DFT results

Within PBE+D3(BJ), fcc Ca(110) surface (Fm-3m, #225) (slab thickness = 17.4 Å) is found to have a density of states within about 0.2 eV of the Fermi level of 1.341 states/eV per atom.
Sr3Ca3Au2ZnHg (Amm2) was studied in PBE+D3 (remark: doubtful: it includes the strain energy of another functional's geometry), where its energy of mixing from Sr3Ca3Au2Hg2 and Sr3Ca3Au2Zn2 in the Amm2 structure equals 1.117 meV/atom.
HfMoCo2Si2 (Pmn2_1, #31) was studied in r²SCAN (remark: doubtful: the average over energy may be far from the value at the Fermi level itself, and can even change the other way), where its density of states within about 0.4 eV of the Fermi level equals 0.547 states/eV per atom.
Within GGA-PBE, AlBN2(11-20) surface (R3m, #160) (slab thickness = 7.2 Å) is found to have an electron affinity of 2.81 eV.
In3YN4 (P2_1/m, #11) was studied in PET-OMat-S (machine-learned potential), where its volume equals 13.5 Å³ per atom.
Within HSE06@PBE, a freestanding sheet of alpha-GeSe (1-layer) is found to have an ionization potential of 4.75 eV. Experiment gives GeSe (orthorhombic (GeS-type, Pnma)) an ionisation energy of 5.47 eV (photoemission).
rock-salt SnTe (Fm-3m, #225) was studied in HSE, where its theoretical band gap equals 0.19 eV. Measurements on SnTe (Fm-3m) find a band gap of 0.18 eV (NaCl type, 300 K).
The (100) surface of SrCaH4 (Pmn21) (7.5 Å film) was studied in GGA-PBE, where its distance between the film's outermost nuclei equals 6.257 Å and its shortest distance between two atoms equals 2.166 Å.
Si5Ge4Sn (Imm2) was studied in GFN1-xTB (tight binding), where its bulk modulus equals 76 GPa.
Within GGA-PBEsol, TiW7(010) surface (Cmmm, #65) (slab thickness = 6.7 Å) is found to have a work function of 4.91 eV.
Within GGA-PBEsol, TlGaPAs (Pmm2) (under -0.75% of biaxial strain in the (001) plane ({001} on the underlying tetragonal axes)) is found to have a lattice constant a of 4.050 Å, a lattice constant b of 4.092 Å and a lattice constant c of 5.930 Å.
A neutral W-on-Nb antisite in WNb2 (P-3m1) (under +1% of biaxial strain in the (0001) plane ({111} on the underlying cubic axes), 27-atom cell, W-rich) was studied in PET-MAD-S 1.6 (machine-learned potential), where its formation energy equals -0.14 eV.
The As(Te) defect (3-fold site) in GeBi2Te4 (R-3m, #166) (1/16 substitution) was studied in PET-MAD-S 1.6 (machine-learned potential) (remark: doubtful: it includes the strain energy of another functional's geometry), where its substitution energy equals 0.81 eV.
Within GGA-PBEsol, LiFe6Ge4(10-11) surface (R-3m, #166) (slab thickness = 8.4 Å) (remark: not the ground state) is found to have a net magnetic moment of 0.86 μB per atom.
PbGe(110) surface (F-43m, #216) (slab thickness = 11.4 Å) was studied in GGA-PBE, where its work function equals 4.31 eV.
SrPbHfTiO6 (Pmm2, #25) was studied in GGA-PBEsol (remark: doubtful: the cell and its end members may not have kept one structure), where its energy of mixing from Pb2HfTiO6 and Sr2HfTiO6 in the P4mm structure equals 1.879 meV/atom.
alpha-quartz SiO2(0001) surface (slab thickness = 9.1 Å) was studied in HSE06+D3(BJ), where its theoretical smallest direct gap equals 5.431 eV. Experiment gives bulk SiO2 (P42/mnm) an optical gap of 8.75 eV (single crystal, 290 K, optical absorption threshold).
Within HSE06@PBE, a sheet of WMoS2Se2 (Cm) (5 layers) is found to have a theoretical smallest direct gap of 1.844 eV. In experiments on WMoS2Se2 (alloy, P63/mmc), the optical gap is 1.74 eV (nanostructure, UV-Vis absorbance).
Within GGA-PBE, the B(C) defect (next to 2 Hf and 4 Ta) in Hf3Ta2C5 (Immm, #71) (20% B doping) is found to have a density of states within about 0.4 eV of the Fermi level of 0.217 states/eV per atom.
ordered ZnSe0.5Te0.5(11-20) surface (P3m1, #156) (slab thickness = 8.4 Å) was studied in r²SCAN, where its electron affinity equals 3.37 eV.
Within r²SCAN+D3(BJ), the neutral S(Mo) defect in NbMoS2Se2 (P3m1, #156) (24-atom supercell, elemental reference states) is found to have a formation energy of 5.86 eV.
Within GGA-PBE, MoP (P-6m2, #187) is found to have a lattice constant a of 3.244 Å, a lattice constant c of 3.194 Å, a density of 7.240 g/cm³, a mean distance to the nearest neighbour of 2.461 Å and a shortest distance between two atoms of 2.461 Å. When it is measured, a = 3.23 Å (hP2) and the density is 7.34 g/cm³ (hexagonal, 298 K).
Within GGA-PBEsol, ordered ZnSe0.6Te0.4 (Imm2, #44) (remark: doubtful) is found to have a mean electronic relative permittivity of 8.336 and a long-wavelength refractive index (mean over directions) of 2.887.
Li2AgP(0001) surface (P6_3/mmc, #194) (slab thickness = 3.8 Å) was studied in GGA-PBE, where its mean distance to the nearest neighbour equals 2.487 Å, its distance between the film's outermost nuclei equals 2.462 Å and its shortest distance between two atoms equals 2.462 Å.